DFT results

Within r2SCAN+U, HfVO4 [C2/m] is found to have a shear modulus of 53 GPa and a Young's modulus of 143 GPa. Ti3B3N [Cmcm] was studied in HSE06 hybrid DFT, where its magnetic moment equals 0.0 μB per atom. MgTeF6 [R-3] was studied in HSE06 hybrid DFT, where its theoretical band gap equals 5.7 eV. The (1 1 1) face of LaAg2Bi2 [P4/nmm] was studied in r2SCAN+rVV10 (remark: perhaps lowered by a distortion), where its surface energy equals 0.5 J/m². Within r2SCAN meta-GGA, Lu2MnSn2 [C2/m] is found to have a shear modulus of 43 GPa and a Young's modulus of 109 GPa. Within the learned potential PET-OMATPES (at r2SCAN's structures), HfPdAl [Amm2] is found to have a formation energy by a learned potential of -0.691 eV per atom, a height above the mixture of other formulas by a learned potential of 51 meV per atom and a pressure by a learned potential at DFT's cell of -0.8 GPa. Within r2SCAN meta-GGA, BiTiRuO6 [P312] is found to have a volume of 13 Å³ per atom. Within r2SCAN meta-GGA, Mn3Co4Si [Im-3m] is found to have a formation energy of -0.3 eV per atom. The (2 1 0) face of zinc-blende GeSi was studied in r2SCAN meta-GGA, where its ionization energy equals 4.8 eV. Within HSE06 hybrid DFT, Ruddlesden–Popper Sr3V2O7 [I4/mmm] is found to have a volume of 12 Å³ per atom. Within r2SCAN meta-GGA, NbWB2 [Amm2] is found to have a volume of 11 Å³ per atom. antiperovskite Sc3InN (compare: mixture) was studied in RPBE, where its volume in RPBE equals 18.36 Å³ per atom and its formation energy in RPBE equals -1.018 eV per atom. Experimentally, it has a volume of 17.60 Å³/atom (diffraction). Y(CO3)2 [I-42d] was studied in r2SCAN meta-GGA, where its density equals 3.34 g/cm³, its energy above competing phases equals 128 meV/atom, its cohesive energy equals 6.04 eV/atom and its states at Fermi level equals 0.67 per eV per atom. AgCu2PS4 [Pmn21] was studied in HSE06 hybrid DFT, where its theoretical band gap equals 2.4 eV. Within r2SCAN meta-GGA, the (210) surface of SrCa3O4 [Pm-3m] is found to have a surface energy of 1.1 J/m². Within r2SCAN+U, Cd2OS [I-42d] is found to have a density of 5.59 g/cm³ and an energy above competing phases of 72 meV/atom. Within r2SCAN+rVV10, CsLi2Sb [Pmmn] is found to have a shear modulus of 11 GPa and a Young's modulus of 27 GPa. Within HSE06, with r2SCAN's spin-orbit correction, MgHg2Cd2Te5 [I-4m2] (light: lamp, lifetime: 1, gap: HSE06, bands: semilocal) is found to have a theoretical band gap in the cell of 0.91 eV. La2Rh2Au [Cmmm] was studied in the RPA on formation and cohesion (on r2SCAN's orbitals), where its formation energy by the RPA equals -0.619 eV per atom. Within PBEsol+DMFT at 600 K with a fixed double counting, paramagnetic, RbNiAs [P4/nmm] (double counting: fixed, bands: pbesol, kelvin: 600) is found to have a paramagnet's gap by DMFT of 0.0 eV, a mass enhancement by DMFT of 1.17, an electronic heat capacity coefficient γ by DMFT, per formula unit of 6.9 mJ/(mol K²), a lasting local moment by DMFT of 0.07 μB and an instantaneous local moment by DMFT of 1.015 μB. Within r2SCAN meta-GGA, MgPd8 [I4/mmm] is found to have a volume of 15 Å³ per atom. Within HSE06 hybrid DFT, SrMg3Si4O12 [C2] is found to have a theoretical least direct gap of 6.55 eV and a theoretical band gap with spin-orbit coupling of 6.55 eV. Ca2NCl [R-3m] was studied in r2SCAN meta-GGA, where its magnetic moment equals 0.0 μB per atom. Mn6NiPdN2 [P4/mmm] was studied in r2SCAN with spin-orbit coupling, self-consistent, where its self-consistent anisotropy constant K in r2SCAN equals -0.11 MJ/m³ and its self-consistent anisotropy energy per magnetic atom in r2SCAN equals -0.0138 meV.